formula  symmetry  system  method  remark  result  measured
Li3TaSe4  P-43m  -  DFT-r2SCAN  doubtful: two programs disagree under PBEsol  mean lattice thermal conductivity at 300 K 1.248 W/(m K); mean lattice thermal conductivity at 300 K with a single isotope of each element 1.266 W/(m K)  -
MgZn2O3  P-4m2, no. 115  -  PET-OMAD-S (machine-learned potential)  -  mean lattice thermal conductivity at 300 K 26.03 W/(m K); lattice thermal conductivity across the c axis at 300 K 29.82 W/(m K); lattice thermal conductivity along the c axis at 300 K 18.45 W/(m K); mean lattice thermal conductivity at 300 K with a single isotope of each element 27.86 W/(m K)  -
AlB2N3  I-4m2  -  PET-OMat-S (machine-learned potential)  -  mean lattice thermal conductivity at 300 K 161.1 W/(m K); lattice thermal conductivity across the c axis at 300 K 187.6 W/(m K); mean lattice thermal conductivity at 300 K with a single isotope of each element 172.1 W/(m K)  -
ordered In0.25Ga0.25Al0.5N  R-3m, no. 166  [0001] axis strained uniaxially by -1%  PET-OMAD-S+D3(BJ) (machine-learned potential)  -  mean lattice thermal conductivity at 300 K 13.39 W/(m K); lattice thermal conductivity across the c axis at 300 K 14.94 W/(m K); lattice thermal conductivity along the c axis at 300 K 10.31 W/(m K); mean lattice thermal conductivity at 300 K with a single isotope of each element 13.45 W/(m K)  -
ordered AlSb0.5As0.5  P-4m2, no. 115  (4,4) superlattice  PET-OMat-S (machine-learned potential)  -  mean lattice thermal conductivity at 300 K 23.32 W/(m K); lattice thermal conductivity across the c axis at 300 K 27.05 W/(m K); lattice thermal conductivity along the c axis at 300 K 15.85 W/(m K); mean lattice thermal conductivity at 300 K with a single isotope of each element 23.59 W/(m K)  -
Cu4TiSe4  I-42m, no. 121  -  DFT-r2SCAN  doubtful  mean lattice thermal conductivity at 300 K 3.276 W/(m K); lattice thermal conductivity along the c axis at 300 K 2.943 W/(m K); mean lattice thermal conductivity at 300 K with a single isotope of each element 3.288 W/(m K)  -
ordered Ge0.5Si0.5O2  P21/c, no. 14  -  PET-OMAD-S+D3(BJ) (machine-learned potential)  -  mean lattice thermal conductivity at 300 K 35.69 W/(m K); mean lattice thermal conductivity at 300 K with a single isotope of each element 37.53 W/(m K)  -
zincblende gallium mononitride  -  -  DFT-r2SCAN  doubtful  mean lattice thermal conductivity at 300 K 217.6 W/(m K)  GaN (wurtzite, P63mc): thermal conductivity = 2.3 W/(cm K)
Ga2AlN3  P3m1, no. 156  at 10 GPa  PET-MAD-S 1.6 (machine-learned potential)  -  mean lattice thermal conductivity at 300 K 175.3 W/(m K); lattice thermal conductivity across the c axis at 300 K 194.3 W/(m K); lattice thermal conductivity along the c axis at 300 K 137.1 W/(m K); mean lattice thermal conductivity at 300 K with a single isotope of each element 200.8 W/(m K)  -
InAl3P4  I-42m  -  PET-OMat-S+D3(BJ) (machine-learned potential)  -  mean lattice thermal conductivity at 300 K 24.88 W/(m K); lattice thermal conductivity across the c axis at 300 K 26.44 W/(m K); lattice thermal conductivity along the c axis at 300 K 21.77 W/(m K); mean lattice thermal conductivity at 300 K with a single isotope of each element 24.94 W/(m K)  -
InAl2NP2  Imm2, no. 44  at 2 GPa  PET-OMat-S (machine-learned potential)  -  mean lattice thermal conductivity at 300 K 24.17 W/(m K); mean lattice thermal conductivity at 300 K with a single isotope of each element 24.23 W/(m K)  -
ordered Ge0.125Si0.875  P-4m2, no. 115  -  PET-OMat-S (machine-learned potential)  -  mean lattice thermal conductivity at 300 K 59.54 W/(m K); lattice thermal conductivity across the c axis at 300 K 68.84 W/(m K); lattice thermal conductivity along the c axis at 300 K 40.96 W/(m K); mean lattice thermal conductivity at 300 K with a single isotope of each element 65.39 W/(m K)  -
ordered Ga0.5Al0.5N  P-4m2, no. 115  at 5 GPa  PET-MAD-S 1.6+D3(BJ) (machine-learned potential)  -  mean lattice thermal conductivity at 300 K 130.5 W/(m K); lattice thermal conductivity across the c axis at 300 K 148.5 W/(m K); lattice thermal conductivity along the c axis at 300 K 94.43 W/(m K); mean lattice thermal conductivity at 300 K with a single isotope of each element 142.4 W/(m K)  -
indium mononitride (InN)  F-43m, no. 216  -  DFT-r2SCAN  -  mean lattice thermal conductivity at 300 K 118.1 W/(m K); mean lattice thermal conductivity at 300 K with a single isotope of each element 119.6 W/(m K)  InN (P63mc): thermal conductivity = 120 W/(m K) (295 K)
RbLiTlSb  R3m, no. 160  -  DFT-r2SCAN  -  mean lattice thermal conductivity at 300 K 0.621 W/(m K); lattice thermal conductivity across the c axis at 300 K 0.722 W/(m K); lattice thermal conductivity along the c axis at 300 K 0.418 W/(m K); mean lattice thermal conductivity at 300 K with a single isotope of each element 0.635 W/(m K)  -
wurtzite cadmium monosulfide  -  [1-100] axis strained uniaxially by -1%  PET-OMat-S (machine-learned potential)  -  mean lattice thermal conductivity at 300 K 14.70 W/(m K); lattice thermal conductivity across the c axis at 300 K 14.09 W/(m K); lattice thermal conductivity along the c axis at 300 K 15.92 W/(m K); mean lattice thermal conductivity at 300 K with a single isotope of each element 15.41 W/(m K)  unstrained CdS (P63mc): thermal conductivity = 20 W/(m K) (300 K, approximate); unstrained CdS (greenockite, P63mc): thermal conductivity = 14 W/(m K) (in the basal plane), thermal conductivity = 16 W/(m K) (along c)